Simulation summary

T2-Al₂C₂Mg (space group P3̄m1, trigonal) / LDA (VWN) / calculated min. direct gap: 2.976 eV
potassium tantalate (space group Pm3̄m, cubic), +2.4% biaxial strain in the (001) plane / GW (G0W0@PBE) / calculated min. direct gap: 3.928 eV; vs expt.: unstrained KTaO3 (Pm-3m): smallest direct gap = 4.15 eV (295 K, spectroscopic ellipsometry)
cesium auride (space group Pm3̄m, cubic), -1% biaxial strain in the (001) plane / RPBE / calculated min. direct gap: 1.364 eV
wurtzite zinc oxide, -0.75% biaxial strain in the (0001) plane / GW (G0W0@PBE) / calculated min. direct gap: 2.034 eV; vs expt.: unstrained ZnO (P63mc): band gap = 3.4 eV (0 K)
rock-salt NaCl (space group Fm-3m), at 4 GPa / DFT-PBEsol / calculated min. direct gap: 5.496 eV; vs expt.: NaCl (Fm-3m) at ambient pressure: band gap = 8.97 eV
AlBP₂ (space group P4̄m2, tetragonal), -1% uniaxial strain along [100] / PBE+D3 / calculated min. direct gap: 0.659 eV
AsB₂Sb (space group P4̄m2, tetragonal) / DFT-HSE06 / calculated min. direct gap: 1.492 eV
wurtzite boron phosphide (space group P6₃mc, hexagonal) / DFT-HSE06 / calculated min. direct gap: 3.643 eV; vs expt.: BP (F-43m): smallest direct gap = 4.25 eV (film, photo- and electroreflectance)
InAlN2 (space group R3m) / DFT-PBEsol / calculated min. direct gap: 0.803 eV; vs expt.: Al0.5In0.5N (alloy, wurtzite, P63mc): optical gap = 2.56 eV (film, sputtered on sapphire, degenerate n-type 10^20-10^21 cm-3, Burstein-Moss shifted)
SrGaGeH (space group P3m1) / revPBE / calculated min. direct gap: 0.614 eV
ordered Cd₀.₅Mg₀.₅S₀.₅Se₀.₅ (space group P3m1, trigonal) / DFT-PBEsol / calculated min. direct gap: 1.625 eV
wurtzite CdS (space group P63mc), at 6 GPa / HSE06@PBE / calculated min. direct gap: 2.319 eV; vs expt.: CdS (P63mc) at ambient pressure: band gap = 2.4 eV (295 K)